Simulation summary

magnesium metagermanate ilmenite(0001), slab thickness = 4.6 Å
functional: HSE06@PBE
calculated smallest direct gap: 4.905 eV
measured: bulk MgGeO3 (Pbca): optical gap = 5.68 eV (polycrystal, 295 K, diffuse reflectance)

CsBrF4 in Immm, neutral Cs vacancy, 24-atom cell
functional: DFT-PBEsol
mean outward shift of the defect site's first shell of neighbours: 0.111 Å
largest shift of a host atom: 0.228 Å